PET-MAD-S 1.6 (machine-learned potential) run on Ga3AlSb4 in P-4m2 finished: energy of formation = -0.24 eV per atom
RPBE run on BaCaZr2O6 in Pm finished: mean electron mass = 0.56 electron masses
SevenNet-0 (machine-learned potential) run on PtPdGe₂ in No. 31, [100] axis strained uniaxially by +2% finished: energy relative to the unstrained cell = 0.773 meV/atom, uniaxial stress, positive in tension = 0.745 GPa
DFT (LDA) run on B2 YZn in Pm-3m finished: density of states within about 0.2 eV of the Fermi level = 1.162 states/eV per atom, mean Fermi velocity = 2.776 10⁵ m/s, shear modulus (Hill average) = 29.29 GPa, Young's modulus (Hill average) = 76.80 GPa, elastic constant C11 = 85.63 GPa, elastic constant C12 = 58.89 GPa [observed: C11 = 99.7 GPa (single crystal, single-crystal measurement), C12 = 46.5 GPa (single crystal, single-crystal measurement)]
DFT-PBEsol run on Hf₂Ti₃N₅ in No. 12, -0.8% (001) biaxial strain finished: density of states within about 0.2 eV of the Fermi level = 0.393 states/eV per atom, energy relative to the unstrained cell = 2.473 meV/atom, mean in-plane stress, positive in tension = -4.741 GPa
PBE+D3(BJ) run on CdZnGa4O8 in C2/m, +1% biaxial strain in the (001) plane, other dimensions held finished: calculated band gap = 0.62 eV
DFT-PBE run on SnTe in R-3m (remark: doubtful: it includes the strain energy of another functional's geometry) finished: energy of formation = -0.28 eV per atom [observed: SnTe (Fm-3m): formation enthalpy = -15.04 kcal/mol, or -0.3261 eV/atom]
GLLB-SC run on wurtzite GaP in P63mc finished: calculated smallest direct gap = 2.142 eV [observed: GaP (wurtzite, P63mc): band gap = 2.13 eV (nanostructure, 4 K)]